First-principles data

* ScNbO4 (Cmmm): hybrid DFT (HSE06) calculated energy gap 3.65 eV; vs experiment: ScNbO4 (P2/c): optical gap = 4.8 eV (from a fit with excitons, not a Tauc plot, at room temperature, by diffuse reflectance, on a powder)
* AlPO₄ (P6₄22), ε_biax = -1% in the (0001) plane: DFT (LDA) calculated energy gap 5.49 eV; vs experiment: unstrained AlPO4 (phase not stated): optical gap = 8.1 eV
* BaCdPt (P4/nmm), +1.2% biaxial strain in the (001) plane: DFT (r2SCAN) volume 27.6 A^3/atom
* YTaN₂O (P3₂21): DFT-PBEsol harmonic mean of the directional hole effective masses 0.672 mₑ, energy per atom referenced to the P21/c structure 73.78 meV/atom
* wurtzite-stannite Cu₂MnGeSe₄: MACE-MPA-0 (machine-learned potential) min. optical phonon freq. at Γ (imag. as negative) 36.51 1/cm
* YGe2 (Cmcm), on the lattice of YSi2: DFT-PBEsol N(E) within ~0.2 eV of EF 0.401 states/eV per atom
* UPSe (P4/nmm): hybrid DFT (HSE06) N(E) within ~0.2 eV of EF 0.271 states/eV per atom, electron spin polarization in an energy window around EF 31.54 %, largest local magnetic moment (spin contribution) 1.998 μB; vs experiment: ordered moment = 1.35 μB (for U, 4 K, neutron powder diffraction)
* ordered MgSe₀.₅S₀.₂₅Te₀.₂₅ (I4̄2m): PET-OMat-S (machine-learned potential) E_form -1.19 eV/atom
* In₂Sb₇ (P3̄1m): MACE-MPA-0 (machine-learned potential) volume 29.2 A^3/atom
* Sn₃STe₅ (P3m1): DFT (LDA) N(E) within ~0.2 eV of EF 0.585 states/eV per atom
* In₂Tl₂Al₃P₇ (R3m): SevenNet-0 (machine-learned potential) volume 24.6 A^3/atom
* ordered VSnS₃.₅Se₀.₅ (P3m1), at p = 1 GPa: r2SCAN+rVV10 electron spin polarization in an energy window around EF 85.11 %, largest local magnetic moment (spin contribution) 1.382 μB
* TaW₂AlC₂ (P6₃/mmc): PET-OMat-S (machine-learned potential) VRH shear modulus G 116.6 GPa, modulus of elasticity (Hill average) 299.2 GPa, C11 376.8 GPa, C12 142.6 GPa, C13 174.9 GPa, C33 334.3 GPa
* ZrCrSb (Pnma): AM05 largest local magnetic moment (spin contribution) 2.410 μB
* ZnAl₂B₆ (P6₃/mmc): DFT (LDA) N(E) within ~0.4 eV of EF 0.119 states/eV per atom
* GdCoGe₃ (Pmn2₁): DFT-PBEsol Poisson's ratio (Hill) 0.253, isotropic aggregate VP 4.762 km/s, polycrystalline shear wave velocity 2.739 km/s, Debye temperature from elastic wave velocities 347.8 K